* BiSb₃Se₂Te₄ (space group R3m): r2SCAN+D3(BJ) a-axis lattice constant 4.224 Å, c-axis lattice parameter 60.93 Å, crystallographic density D_x 6.576 g/cm^3, average nearest-neighbor distance ⟨d_NN⟩ 2.997 Å
* hcp titanium: DFT-PBEsol a-axis lattice constant 2.902 Å, c-axis lattice parameter 4.586 Å, crystallographic density D_x 4.752 g/cm^3, average nearest-neighbor distance ⟨d_NN⟩ 2.840 Å, d_min(Ti–first shell) 2.840 Å, d_max from Ti to its first coordination shell 2.902 Å; vs expt.: a = 2.95, c = 4.688 Å (A3 (hcp)), density 4.507 g/cm³ (α, hcp)
* RuPbTeO₆ (space group P312), (0001) in-plane biaxial strain of +2%: DFT-HSE06 a-axis lattice constant 5.339 Å, c-axis lattice parameter 5.304 Å, crystallographic density D_x 6.746 g/cm^3, average nearest-neighbor distance ⟨d_NN⟩ 2.024 Å, d_min(Te–first shell) 1.946 Å, d_max from Te to its first coordination shell 1.946 Å
* PdV₂ (space group P4/nmm), at p = 4 GPa: DFT-r2SCAN a-axis lattice constant 2.952 Å, c-axis lattice parameter 9.316 Å, crystallographic density D_x 8.521 g/cm^3, average nearest-neighbor distance ⟨d_NN⟩ 2.554 Å, d_min(Pd–first shell) 2.568 Å, d_max from Pd to its first coordination shell 2.971 Å
* PbSn₄S₂Se₃ (space group Imm2), at p = 2 GPa: DFT-r2SCAN a-axis lattice constant 4.171 Å, unit-cell parameter b 5.905 Å, c-axis lattice parameter 20.86 Å, crystallographic density D_x 6.357 g/cm^3, average nearest-neighbor distance ⟨d_NN⟩ 2.917 Å, d_min(Pb–first shell) 2.951 Å
* Al₃B₃As₄Sb₂ (space group P3m1): DFT-r2SCAN a-axis lattice constant 3.807 Å, c-axis lattice parameter 19.10 Å, crystallographic density D_x 4.546 g/cm^3, average nearest-neighbor distance ⟨d_NN⟩ 2.289 Å
* V2Cu (space group P21/m): DFT-r2SCAN a-axis lattice constant 2.444 Å, unit-cell parameter b 4.262 Å, c-axis lattice parameter 7.275 Å, crystallographic density D_x 7.267 g/cm^3, average nearest-neighbor distance ⟨d_NN⟩ 2.444 Å, conventional unit-cell parameter β 93.94 °
* AgAuS (space group P21/m), +2% biaxial strain in the (100) plane: r2SCAN+D3(BJ) a-axis lattice constant 4.051 Å, unit-cell parameter b 6.077 Å, c-axis lattice parameter 5.865 Å, crystallographic density D_x 8.448 g/cm^3, average nearest-neighbor distance ⟨d_NN⟩ 2.400 Å, d_min(Ag–first shell) 2.526 Å; vs expt.: unstrained AgAuS (petrovskaite): density 9.44 g/cm³ (X-ray density)
* SnH₄ (tin(IV) hydride) (space group C2/c), at p = 3 GPa: HSE06+D3 a-axis lattice constant 8.254 Å, unit-cell parameter b 4.045 Å, c-axis lattice parameter 8.250 Å, crystallographic density D_x 3.527 g/cm^3, average nearest-neighbor distance ⟨d_NN⟩ 1.699 Å, d_min(H–first shell) 1.698 Å; vs expt.: SnH4 (C2/c): a = 8.874, b = 4.547, c = 8.757 Å (5 K, neutron powder diffraction, on the paper's own axes)
* Al₂CuSe₄ (space group I-42m): DFT-r2SCAN a-axis lattice constant 5.297 Å, c-axis lattice parameter 11.66 Å, crystallographic density D_x 4.398 g/cm^3, average nearest-neighbor distance ⟨d_NN⟩ 2.401 Å
* HgMgS₂ (space group R-3m), at p = 2 GPa: DFT-HSE06 a-axis lattice constant 3.885 Å, c-axis lattice parameter 21.39 Å, crystallographic density D_x 5.151 g/cm^3, average nearest-neighbor distance ⟨d_NN⟩ 2.372 Å, d_min(S–first shell) 2.305 Å, d_max from S to its first coordination shell 2.572 Å
* Ac₂O₃ (actinium sesquioxide) (space group P-3m1), at p = 8 GPa: DFT-HSE06 a-axis lattice constant 4.031 Å, c-axis lattice parameter 6.032 Å, crystallographic density D_x 9.820 g/cm^3, average nearest-neighbor distance ⟨d_NN⟩ 2.487 Å, d_min(O–first shell) 2.423 Å, d_max from O to its first coordination shell 2.741 Å; vs expt.: Ac2O3 (P-3m1) at ambient pressure: density 9.19 g/cm³ (printed as specific gravity); Ac2O3 (hexagonal, P-3m1) at ambient pressure: a = 4.078 Å
* In₄NP₂As (space group Cm): DFT-r2SCAN a-axis lattice constant 13.46 Å, unit-cell parameter b 4.046 Å, c-axis lattice parameter 7.016 Å, crystallographic density D_x 5.394 g/cm^3, average nearest-neighbor distance ⟨d_NN⟩ 2.376 Å, conventional unit-cell parameter β 100.5 °
* TiZr₃N₂ (space group Amm2): DFT-r2SCAN a-axis lattice constant 3.237 Å, unit-cell parameter b 7.665 Å, c-axis lattice parameter 7.333 Å, crystallographic density D_x 6.381 g/cm^3, average nearest-neighbor distance ⟨d_NN⟩ 2.183 Å
* A15 PtNb₃: DFT-r2SCAN a-axis lattice constant 5.168 Å, crystallographic density D_x 11.40 g/cm^3, average nearest-neighbor distance ⟨d_NN⟩ 2.660 Å, average distance between Pt and its 12 nearest neighbours 2.889 Å; vs expt.: a = 5.154 Å (polycrystal, X-ray Debye-Scherrer), density 11.5 g/cm³
* Al₄CuPtIr₂ (space group C222): DFT-r2SCAN a-axis lattice constant 5.149 Å, unit-cell parameter b 8.183 Å, c-axis lattice parameter 5.217 Å, crystallographic density D_x 11.35 g/cm^3, average nearest-neighbor distance ⟨d_NN⟩ 2.573 Å
* cubic antiperovskite Ca₃GeO: DFT-r2SCAN a-axis lattice constant 4.704 Å, crystallographic density D_x 3.331 g/cm^3, average nearest-neighbor distance ⟨d_NN⟩ 2.547 Å, d_min(O–first shell) 2.352 Å, d_max from O to its first coordination shell 2.352 Å; vs expt.: a = 4.728 Å (diffraction)
* PdRhSc₂ (space group P4/mmm): DFT-r2SCAN a-axis lattice constant 3.217 Å, c-axis lattice parameter 6.647 Å, crystallographic density D_x 7.222 g/cm^3, average nearest-neighbor distance ⟨d_NN⟩ 2.806 Å
* orthorhombic diantimony triselenide, under uniaxial strain of +1% in the [001] direction: HSE06+D3 a-axis lattice constant 12.00 Å, unit-cell parameter b 3.956 Å, c-axis lattice parameter 11.67 Å, crystallographic density D_x 5.762 g/cm^3, average nearest-neighbor distance ⟨d_NN⟩ 2.620 Å, d_min(Sb–first shell) 2.580 Å; vs expt.: Sb2Se3 (Pnma): a = 11.68 Å (300 K, on the paper's own axes); unstrained Sb2Se3 (orthorhombic, Pnma): density 5.81 g/cm³
* CrNb₆ (space group C2/m), under uniaxial strain of +0.5% in the [100] direction: DFT-r2SCAN a-axis lattice constant 10.29 Å, unit-cell parameter b 3.232 Å, c-axis lattice parameter 7.287 Å, crystallographic density D_x 8.452 g/cm^3, average nearest-neighbor distance ⟨d_NN⟩ 2.735 Å, d_min(Nb–first shell) 2.707 Å
* NiV₅ (space group Cmmm), at p = 3 GPa: DFT-r2SCAN a-axis lattice constant 2.983 Å, unit-cell parameter b 12.11 Å, c-axis lattice parameter 4.161 Å, crystallographic density D_x 6.926 g/cm^3, average nearest-neighbor distance ⟨d_NN⟩ 2.494 Å, d_min(Ni–first shell) 2.494 Å
* TiCu₂Ag₂Te₄ (space group I-42m), (001) in-plane biaxial strain of -1.5%: DFT-HSE06 a-axis lattice constant 6.024 Å, c-axis lattice parameter 13.24 Å, crystallographic density D_x 6.227 g/cm^3, average nearest-neighbor distance ⟨d_NN⟩ 2.631 Å, d_min(Ti–first shell) 2.634 Å, d_max from Ti to its first coordination shell 2.634 Å
* Bi₂Sc₆SbS₃ (space group C2/m): DFT-r2SCAN a-axis lattice constant 6.748 Å, unit-cell parameter b 11.69 Å, c-axis lattice parameter 6.982 Å, crystallographic density D_x 5.769 g/cm^3, average nearest-neighbor distance ⟨d_NN⟩ 2.718 Å, conventional unit-cell parameter β 108.8 °
* SnGe4Si (space group Cm): DFT-r2SCAN a-axis lattice constant 13.55 Å, unit-cell parameter b 4.081 Å, c-axis lattice parameter 5.793 Å, crystallographic density D_x 5.010 g/cm^3, average nearest-neighbor distance ⟨d_NN⟩ 2.463 Å, average distance between Ge and its 4 nearest neighbours 2.488 Å